HOF in P2_12_12_1, at 3 GPa by r²SCAN+D3(BJ) → volume 8.1 A^3/atom
HfZr5N6 in P4/mmm by HSE06 → volume 11.8 A^3/atom
Heusler ScPd2Sn, +1% uniaxial strain along [001] by PBEsol → volume 17.1 A^3/atom; vs observed: unstrained ScPd2Sn (Fm-3m): volume 17.19 Å³/atom (diffraction)
L12 PtPd3 by MS0 → volume 14.5 A^3/atom
Mg2SnGeO6 in C2/m by SevenNet-l3i5 (machine-learned potential) → volume 10.4 A^3/atom
PdSnTe4 in C2/m by vdW-DF2 → volume 33.4 A^3/atom
Rh2CdHg3 in Cmmm by r2SCAN → volume 18.0 A^3/atom
AgZn2InS4 in I-42m by PBEsol+D3(BJ) → volume 21.2 A^3/atom
L12 Pd3Sn in Pm-3m, +2% biaxial strain in the (110) plane by vdW-DF3-opt1 → volume 16.2 A^3/atom; vs observed: unstrained Pd3Sn (Pm-3m): volume 15.71 Å³/atom (diffraction)
InAl3N4 in P3m1, +0.8% biaxial strain in the (0001) plane by PET-MAD-S 1.6+D3(BJ) (machine-learned potential) → volume 11.7 A^3/atom
Cd2SnPbBi4 in I-4 by PET-OMAD-S (machine-learned potential) → volume 38.2 A^3/atom
MoAl in Cmcm by PET-OMat-S (machine-learned potential) → volume 15.3 A^3/atom
KNa2BN2 in I4/mmm by rSCAN → volume 15.1 A^3/atom
NaCd2AlS4 in I-42m by MACE-MPA-0 (machine-learned potential) → volume 24.7 A^3/atom
C49 ZrSi2, -2% biaxial strain in the (001) plane by PBEsol → volume 15.9 A^3/atom; vs observed: unstrained ZrSi2 (Cmcm): volume 16.71 Å³/atom (diffraction)
Y2Fe2CSi2 in C2/m, at 6 GPa by HSE06 → volume 14.5 A^3/atom
ordered YSi0.75Ge1.25 in C2 by BEEF-vdW → volume 21.1 A^3/atom
Zr2TiHfO8 in C222 by PBEsol → volume 13.4 A^3/atom
PdAu2Zn2 in R-3m, -0.5% biaxial strain in the (0001) plane by r²SCAN+D3(BJ) → volume 15.1 A^3/atom
Pb3Si5 in I-42m by r2SCAN → volume 26.9 A^3/atom
AgGaI4 in I-4 by WC → volume 38.4 A^3/atom
Mg4GeTe3S2 in Cm by r2SCAN → volume 23.8 A^3/atom
L12 Ni3Ge in Pm-3m, +1.6% uniaxial strain along [111] by PET-OMat-S (machine-learned potential) → volume 11.5 A^3/atom
Sr3InO in Pm-3m, -2% biaxial strain in the (001) plane by HSE03 → volume 28.0 A^3/atom
Ca2AgInTe4 in I-42m by r²SCAN+D4 → volume 38.7 A^3/atom
Ga3BNSb3 in Amm2 by vdW-DF2 → volume 24.0 A^3/atom
Hf2ZrN in Cmmm, +2.4% uniaxial strain along [010] by MACE-MPA-0 (machine-learned potential) → volume 17.8 A^3/atom
MgLu2Ag in Fm-3m by r2SCAN → volume 23.7 A^3/atom
CdZnGaAl2 in I4mm by PET-OMAD-S (machine-learned potential) → volume 18.5 A^3/atom
TiWVC3 in P3m1 by r2SCAN → volume 9.8 A^3/atom
Li2UO4 in I4/mmm by PBEsol → volume 13.8 A^3/atom; vs observed: Li2UO4 (Pnma): volume 11.73 Å³/atom (diffraction)
ordered In0.75Al0.25As0.5P0.5 in P3m1 by PET-OMat-S (machine-learned potential) → volume 26.4 A^3/atom